PBEsol run on Ga2Fr2P2O (C2/m, monoclinic) finished: min. optical phonon freq. at Γ (imag. as negative) = 39.54 cm^-1
HSE06 run on InCu4Ca (F-43m, cubic), uniaxially strained by -0.75% along [001] finished: average volume per atom = 16.1 Å³/atom
PBEsol run on Zn2RbBO3Br2 (R32, rhombohedral) finished: min. optical phonon freq. at Γ (imag. as negative) = 32.94 cm^-1, direction-averaged optical dielectric constant = 2.716, directionally averaged long-wavelength refractive index = 1.648
PBEsol run on La2AsTe (R-3m, rhombohedral) finished: bulk modulus = 66 GPa
HSE06 run on AgTlSe2 (R-3m) finished: density of states N(E) averaged over approximately EF ± 0.2 eV = 0.400 states/eV per atom, avg. Fermi velocity vF = 5.070 10⁵ m/s
r2SCAN run on SnGaMn (I4mm, tetragonal), under biaxial strain of +1.5% in the (001) plane, other dimensions fixed finished: magnetic moment per atom = 0.00 μB/atom
r2SCAN run on Ti3Zr3Ge2P (P-62m, hexagonal) finished: density of states N(E) averaged over approximately EF ± 0.2 eV = 0.323 states/eV per atom
PBEsol run on NbTi2ZrN4 (R3m, rhombohedral) (remark: without LO-TO splitting) finished: highest Γ-point phonon frequency = 575 cm^-1
LDA run on GaPtNb (F-43m, cubic) finished: CBM effective mass = 0.10 m_0
PBEsol+U run on MoWO4 (Imm2, orthorhombic) finished: density of states N(E) averaged over approximately EF ± 0.2 eV = 0.433 states/eV per atom
r2SCAN+rVV10 run on SnY (Cmcm, orthorhombic) finished: density of states N(E) averaged over approximately EF ± 0.2 eV = 0.503 states/eV per atom, avg. Fermi velocity vF = 4.968 10⁵ m/s
HSE06 run on B3As2Sb (I-4m2), -1% biaxial strain in the (001) plane finished: calculated Eg (direct) = 1.618 eV
rev-vdW-DF2 run on In3Au2Sb (R3m, rhombohedral) finished: density of states N(E) averaged over approximately EF ± 0.2 eV = 0.380 states/eV per atom
PBEsol run on CuAgCd (I4mm, tetragonal) finished: intrinsic resistivity at 300 K = 4.6 μΩ-cm
rev-vdW-DF2 run on ZnIrBa2N (P4/mmm, tetragonal) finished: formation enthalpy = -0.50 eV per atom
TASK run on YCsSe2 (P-3m1, trigonal) finished: harmonic average of the effective mass of holes over crystal directions = 0.583 m_0
PET-MAD-S 1.6+D3(BJ) (machine-learned potential) run on BiSeI (Cmc2_1, orthorhombic) finished: average volume per atom = 34.2 Å³/atom [experimental value: BiSeI (Pnma): volume 32.34 Å³/atom (293 K, diffraction)]
HSE06 run on CsCuS (Cmcm), +2.4% uniaxial strain along [010] finished: calculated Eg (direct) = 2.689 eV
SCAN+rVV10 run on Mo2VTi2 (R-3m, rhombohedral) finished: density of states N(E) averaged over approximately EF ± 0.2 eV = 1.228 states/eV per atom
rMS-RPBEl run on BaKSeBr (P4/mmm, tetragonal) (remark: doubtful) finished: harmonic average of the effective mass of holes over crystal directions = 0.615 m_0
r2SCAN run on Ta5Re (P4/mmm) (remark: without LO-TO splitting) finished: highest Γ-point phonon frequency = 190 cm^-1
PBEsol run on RhIrW2 (Cmmm, orthorhombic) finished: intrinsic resistivity at 300 K = 7.2 μΩ-cm
WC run on RhB (P-6m2, hexagonal) finished: density of states N(E) averaged over approximately EF ± 0.2 eV = 0.329 states/eV per atom, avg. Fermi velocity vF = 3.234 10⁵ m/s
r2SCAN run on Pt5Ni (Amm2) (remark: doubtful) finished: average volume per atom = 14.8 Å³/atom